Computed values

1. KNbS$_2$ (P6$_3$/mmc, no. 194): r2SCANh calculated electronic band gap 1.40 eV
2. Ti3NbAs2 (I4mm): DFT-r2SCAN net magnetic moment μ 0.00 μ_B/atom
3. CuMg2InSe4 (Cm): derived from HSE06, and from the study of doping limits (r2SCAN, against HSE06's band edges) doping-limit window width 0.86 eV
4. Br$_2$Er$_2$Si (P$\bar{3}$m1, no. 164): r2SCAN+rVV10 K$_0$ 30 GPa
5. fcc cobalt metal(111) surface, sites: 2: the study of adsorption in the RPA (on RPBE's orbitals and structures) RPA energy of atop CO relative to its most stable non-atop site -0.25 eV
6. LaO$_4$Sr (Amm2, no. 38): r2SCAN+rVV10 K$_0$ 53 GPa
7. LaS$_3$ (Cmcm, no. 63): r2SCAN+D4 shear elastic modulus 29 GPa, Young's modulus of elasticity 73 GPa
8. Sr2Bi2S5 (P-3m1): r2SCAN+rVV10 shear elastic modulus 25 GPa, Young's modulus of elasticity 61 GPa
9. NbSiTi$_2$ (P4$_2$/n, no. 86): DFT-r2SCAN K$_0$ 145 GPa
10. Al$_4$FeTc$_3$(101) surface (Pmma, no. 51): DFT-r2SCAN workfunction 4.23 eV
11. CoNi2Bi2S2 (C2/m), (001) surface: RPBE RPBE-calculated oxygen adsorption energy ΔE_O* 1.761 eV, energy of adsorption of OOH (GGA-RPBE) 3.96 eV, energy of adsorption of O minus that of OOH using the Hammer–Hansen–Nørskov revised PBE (RPBE) functional -2.20 eV
12. Co$_7$Pd$_{24}$Sr(110) surface (Pm$\bar{3}$m, no. 221): DFT-r2SCAN γ$_{surf}$ 1.56 J m-2
13. RbFeF4 (P4/mmm): r2SCAN+U mass density 3.71 g/cm³, decomposition energy ΔE$_d$ (compound minus competing phases) 18 meV atom⁻¹
14. SiTe$_3$Y (P$\bar{3}$1m, no. 162): r2SCAN+rVV10 formation energy from the elements -0.90 eV per atom
15. Al$_8$Cr$_4$Dy (I4/mmm, no. 139): DFT-r2SCAN (remark: 4f moments left out) net magnetic moment μ 0.00 μ_B/atom
16. Cu2MoO5 (C2/m), (10-1) surface: DFT-r2SCAN γ$_{surf}$ 0.27 J m-2
17. Ni5Al3 (Cmmm), (001) surface, no spin: DFT-r2SCAN γ$_{surf}$ 2.31 J m-2
18. HfPd$_5$ (Cmmm, no. 65): DFT-r2SCAN volume 15.5 Å³ per atom
19. dialuminum triselenide (Al$_2$Se$_3$) (Cc, no. 9), (110) surface: DFT-r2SCAN (remark: may be polar) γ$_{surf}$ 0.52 J m-2
20. silver orthothiophosphate (Ag$_3$PS$_4$) (Pmn2$_1$, no. 31): DFT-HSE06 calculated electronic band gap 2.21 eV; vs expt.: band gap = 2.43 eV (powder, diffuse reflectance)
21. Li$_3$Mg$_2$O$_6$Sb (C2/m, no. 12): r2SCAN+rVV10 net magnetic moment μ 0.00 μ_B/atom
22. Ga$_3$Ho$_2$Ir (Cm, no. 8): DFT-r2SCAN mass density 10.47 g/cm³, decomposition energy ΔE$_d$ (compound minus competing phases) 45 meV atom⁻¹, N(E$_F$) 0.53 per eV per atom
23. Fe$_6$ScSn$_6$ (P6/mmm, no. 191): DFT-r2SCAN mass density 8.16 g/cm³, decomposition energy ΔE$_d$ (compound minus competing phases) 51 meV atom⁻¹, energy of cohesion 4.03 eV per atom, N(E$_F$) 0.45 per eV per atom
24. GeHf(210) surface (Pnma, no. 62): DFT-r2SCAN r2SCAN-calculated hydrogen adsorption energy ΔE_H -0.08 eV